Simulation summary

Compound & Space group & System & observed & Method & Remark & Result \\
\hline
NiIrNbMg & F-43m & - & - & HSE & doubtful: it includes the strain energy of another functional's geometry & formation enthalpy -0.38 eV per atom \\
WRuSi2 & P-6m2 & - & - & r²SCAN & - & electronic DOS in a window of about ±0.2 eV centered on the Fermi energy 0.420 states/eV per atom; average vF 4.290 10⁵ m/s; free-carrier plasma energy averaged over all directions 4.336 eV; bare in-plane plasma frequency ωp,ab 4.939 eV; intraband plasma energy for polarisation parallel to the c axis 2.761 eV; ρ × λ (directional average) 14.10 10⁻¹⁶ Ω m² \\
Sn6STe5 & P-3m1 & - & - & SG4 & - & V/N 29.2 Å³ per atom \\
Ti4S3O3 & C2 & - & - & BLYP & doubtful: it includes the strain energy of another functional's geometry & formation enthalpy -2.06 eV per atom \\
WMoRu3Ir3 & Amm2 & - & - & DFT-LDA & - & V/N 13.9 Å³ per atom \\
Mn2AlSi & P4/mmm & - & - & GGA-PBEsol & - & calculated bandgap energy 0.00 eV \\
SnSr4Te5 & I4/mmm & uniaxial strain ∥ [001]: -1.5% & - & WC & - & ΔE vs. the undeformed cell 2.486 meV per atom; σ_uniaxial (tensile > 0) -1.573 GPa \\
Ag2Ni3As & R-3m & - & - & DFT-LDA & - & V/N 12.8 Å³ per atom \\
AlZn2Cd3 & Cmmm & - & - & GGA-PBEsol & - & electronic DOS in a window of about ±0.2 eV centered on the Fermi energy 0.294 states/eV per atom \\
InZnAgS3 & Cm & - & - & GGA-PBEsol & doubtful & harmonic mean of the directional hole effective masses 0.975 m0 \\
Mn2SnS6 & P-3m1 & at the lattice parameters of TiMn2S6 & - & r2SCAN+rVV10 & without LO-TO splitting & top zone-centre optical mode 412 cm⁻¹ \\
TiAlC2 & P4/mmm & - & - & GGA-PBEsol & - & bulk modulus B 226 GPa \\
Ruddlesden–Popper Ta2SrK2O7 & - & at p = 6 GPa & - & GGA-PBEsol & - & lowest optical-branch frequency at the BZ center (negative for an imaginary mode) 68.63 cm⁻¹; mean electronic dielectric constant ε∞ 4.234; static refractive index n(0) averaged over directions 2.058; refractive index difference ne − no -0.118 \\
cinnabar (mercury sulfide) & - & +1.6% (11-20) biaxial strain, out-of-plane dimension fixed & unstrained HgS (cinnabar, P3121): highest zone-centre phonon = 347.6 cm⁻¹ (powder, Raman spectroscopy) & PBEsol+D3 & without LO-TO splitting & top zone-centre optical mode 312 cm⁻¹ \\
β1-trinickel silicide & - & sheared by +6.75% between the [110] and [001] axes & unstrained Ni3Si (Pm-3m): band gap = 0 eV (metallic, no gap) & r2SCAN+rVV10 & - & calculated bandgap energy 0.00 eV \\
Ti3ZrN4O2 & Amm2 & - & - & r²SCAN & - & V/N 15.0 Å³ per atom \\